Q: What does AM05 give for Sc5Pb3 (P6_3/mcm)?
A: The formation energy from the elements is -0.52 eV atom⁻¹.
Experiment gives it a formation enthalpy of -490.4 kJ/mol (high-temperature direct synthesis calorimetry).

Task: estimate the HSE06+D3 result for rutile NiF2 (P42/mnm) (remark: D3 may have made this false).
Answer: formation energy from the elements -2.43 eV atom⁻¹
Experiment gives NiF2 (P42/mnm) a formation enthalpy of -157.2 kcal/mol (298 K).

Q: What does GGA-PBEsol give for OsO4 (C2/c)?
A: The formation energy from the elements is -0.98 eV atom⁻¹.
As measured, it has a formation enthalpy of -394.1 kJ/mol.

Task: estimate the r²SCAN-L result for Ag8GeS6 (Pna21).
Answer: formation energy from the elements -0.22 eV atom⁻¹
In experiments on it, the formation enthalpy is -0.199 eV per atom (at 298 K, by electromotive force measurements).

Q: What does optB86b-vdW give for orthorhombic Cr7C3?
A: The formation energy from the elements is -0.16 eV atom⁻¹.
In experiments on it, the formation enthalpy is -149.2 kJ/mol (298 K, adiabatic oxygen combustion calorimetry).

Task: estimate the vdW-DF2 result for jadarite NaLiHSiB3O8.
Answer: formation energy from the elements -2.51 eV atom⁻¹

Task: estimate the r²SCAN0 result for B2 IrAl.
Answer: formation energy from the elements -1.33 eV atom⁻¹
In the lab, it shows a formation enthalpy of -185.5 kJ/mol (powder, direct synthesis calorimetry).

Task: estimate the vdW-DF3-opt2 result for InI (Cmcm).
Answer: formation energy from the elements -0.49 eV atom⁻¹
Measurements on it find a formation enthalpy of -27.8 kcal/mol (298 K).